Simulation summary

tetragonal La2GaAlO6 in P4/mmm, no. 123 by DFT (LDA) (remark: without LO-TO splitting) → highest phonon wavenumber at q = 0 (without LO–TO splitting) 722 1/cm
hexagonal Li4Sr in P63/mmc, no. 194, -2.4% [0001] uniaxial strain by DFT-PBE → average DOS within approximately ±0.4 eV of the Fermi level 0.631 states/eV per atom, strain energy E_s 1.189 meV atom⁻¹, σ_uniaxial (tensile > 0) -0.592 GPa
Li2ZnOSe in P4/mmm, +1.2% uniaxial strain along [100] by MACE-MPA-0 (machine-learned potential) → minimum optical phonon frequency ω_min at the Γ point (imaginary modes negative) -95.49 1/cm
Ru4GeSi3 in R3, -3% biaxial strain in the (0001) plane by PET-OMat-S (machine-learned potential) → volume per atom 13 Å³ per atom
tetragonal Mg2ZrTiO6 in P4/mmm, no. 123 by DFT-PBEsol → mass density 3.843 g/cm^3, average nearest-neighbor distance 2.101 Å, unit-cell edge length a 5.557 Å, c 3.970 Å, mean bond length between the Mg site and its 12 nearest neighbours 2.789 Å
rhombohedral CdPbPSb in R3m, no. 160 by DFT-PBEsol → formation enthalpy 0.2 eV/atom
orthorhombic SnO (stannous oxide) in Cmc21, no. 36, at p = 6 GPa by HSE06@PBE → computed VBM–CBM gap 1.6 eV [experiment: SnO (P4/nmm) at ambient pressure: band gap = 0.7 eV]
trigonal La2YLuO6 in P3m1, no. 156 by DFT-PBE → conduction-band effective mass 1.65 m₀
tetragonal TaRhCo2 in P4/mmm, no. 123, (100) biaxial strain, ε = +1.5% by DFT-PBEsol → minimum optical phonon frequency ω_min at the Γ point (imaginary modes negative) 129.1 1/cm
hexagonal LuRuB in P-62m, no. 189, (0001) biaxial strain, ε = +2% by DFT-PBEsol → average in-plane normal stress (+ tensile, − compressive) 5.515 GPa
tetragonal KScZr2O6 in P4/mmm, no. 123 by DFT-PBE → minimum optical phonon frequency ω_min at the Γ point (imaginary modes negative) -273.1 1/cm
KOs2S6 in Fd-3m by DFT-PBE → unit-cell edge length a 12.01 Å, mass density 4.693 g/cm^3, average nearest-neighbor distance 2.469 Å
hcp technetium by DFT-PBEsol → unit-cell edge length a 2.722 Å, c 4.354 Å, mass density 11.64 g/cm^3, average nearest-neighbor distance 2.685 Å [experiment: a = 2.74, c = 4.399 Å (hcp, 293 K), density = 11.5 g/cm³ (hex)]
rhombohedral MnS (manganese monosulfide) in R-3m, no. 166, (0001) biaxial strain, ε = +1.2% by DFT-PBEsol → strain component in the direction normal to (0001) -1.109 %
6H-zinc(II) sulfide, uniaxial [0001] strain of -4.5%, laterally clamped by DFT-PBE → strain energy E_s 17.67 meV atom⁻¹, σ_uniaxial (tensile > 0) -6.363 GPa
monoclinic SrC2N2Te2 in C2/c, no. 15 by DFT-r2SCAN → formation enthalpy -0.3 eV/atom
orthorhombic Cu2CoAuP2 in Pmn21, no. 31 by r2SCAN+rVV10 (remark: doubtful: it includes the strain energy of another functional's geometry) → formation enthalpy 0.0 eV/atom
cubic mercuric telluride in F-43m, no. 216, -1.6% [110] uniaxial strain by DFT-PBE (remark: without LO-TO splitting) → highest phonon wavenumber at q = 0 (without LO–TO splitting) 99 1/cm [experiment: HgTe (zinc blende, F-43m): highest zone-centre phonon = 116 cm⁻¹ (film, 1.5 K, resonant Raman scattering)]
tetragonal Fe2PtNi5 in P4/mmm, no. 123, -0.5% [001] uniaxial strain by DFT-PBE → net magnetic moment μ 1.2 μB per atom
trigonal In2BP3 in P3m1, no. 156 by DFT-r2SCAN → formation enthalpy 0.0 eV/atom
monoclinic elemental selenium in P21/c, no. 14, -1.5% equibiaxial strain in (001), other strain components zero by PBEsol+D3(BJ) → computed VBM–CBM gap 1.1 eV [experiment: unstrained Se (β, P21/c): band gap = 1.74 eV]
hexagonal Be2TaVC2 in P-6m2, no. 187, +1.5% equibiaxial strain in (10-10), other strain components zero by DFT-r2SCAN → computed VBM–CBM gap 0.0 eV
tetragonal ScHfCu2 in P4/mmm, no. 123, +1% [100] uniaxial strain by DFT-PBEsol → c 6.448 Å, mass density 8.816 g/cm^3, average nearest-neighbor distance 2.761 Å, shortest Cu–neighbor distance in the first coordination shell 2.743 Å, maximum first-shell bond length around copper 3.348 Å, average lateral strain -0.436 %
Hf2ZrS6, nanosheet, both in-plane lattice constants changed by +0.75% by GLLB-SC → computed lowest direct bandgap 2.521 eV